Calculated properties

rigid-ion Morse (force field) run on Mg4ZnO5 (space group I4/m), -1% biaxial strain in the (001) plane finished: average volume per atom = 9.3 Å³/atom
PBE run on CoWP (space group Pnma), -2.4% biaxial strain in the (001) plane finished: average volume per atom = 11.9 Å³/atom
r2SCAN+rVV10 run on trigonal platinum(IV) sulfide (PtS₂) (space group P3̄m1) (remark: doubtful: it relaxed to a cell whose proportions differ from the given one's by over 8%) finished: average volume per atom = 18.7 Å³/atom; vs lab value: volume 18.26 Å³/atom (diffraction)
PBE run on orthorhombic Sb₄ScYb (space group Amm2) finished: average volume per atom = 25.5 Å³/atom
PET-OMat-S (machine-learned potential) run on tetragonal FeMnTi₂ (space group P4/mmm) finished: average volume per atom = 13.1 Å³/atom
PBEsol run on orthorhombic HfO₈Sn₃ (space group Cmmm) finished: average volume per atom = 10.9 Å³/atom
r²SCAN run on marcasite-type FeSe2 (space group Pnnm), +2% biaxial strain in the (010) plane finished: average volume per atom = 17.0 Å³/atom; vs lab value: unstrained FeSe2 (Pnnm): volume 16.61 Å³/atom (diffraction)
PBEsol run on MoP (space group P-6m2), -2.4% uniaxial strain along [0001] finished: average volume per atom = 14.2 Å³/atom; vs lab value: unstrained MoP (P-6m2): volume 14.35 Å³/atom (diffraction)
PET-MAD-S 1.6 (machine-learned potential) run on AlMoC2 (space group R-3m), at 9 GPa finished: average volume per atom = 9.5 Å³/atom
PBE run on orthorhombic GeSi₅W₃ (space group Imm2), -0.8% equibiaxial strain in (001) finished: average volume per atom = 13.8 Å³/atom
PBEsol run on bcc cobalt finished: average volume per atom = 10.7 Å³/atom; vs lab value: Co (Fm-3m): volume 11.13 Å³/atom (291 K, diffraction)
MACE-MPA-0 (machine-learned potential) run on tetragonal CoRuSi₂ (space group P4/mmm), P = 12 GPa finished: average volume per atom = 11.2 Å³/atom
PBE run on monoclinic GeN₄Si₂ (space group Pm), -1.6% equibiaxial strain in (100) finished: average volume per atom = 11.2 Å³/atom
PBE run on Au (space group Fm-3m) finished: average volume per atom = 18.0 Å³/atom; vs lab value: volume 16.96 Å³/atom (diffraction)
PET-OMAD-S (machine-learned potential) run on CSi2 (space group P3m1) finished: average volume per atom = 12.8 Å³/atom
PBE run on monoclinic calcium zirconium oxide (CaZrO₃) (space group Cm), -2.4% equibiaxial strain in (010) finished: average volume per atom = 13.0 Å³/atom; vs lab value: unstrained CaZrO3 (Pm-3m): volume 12.99 Å³/atom (diffraction)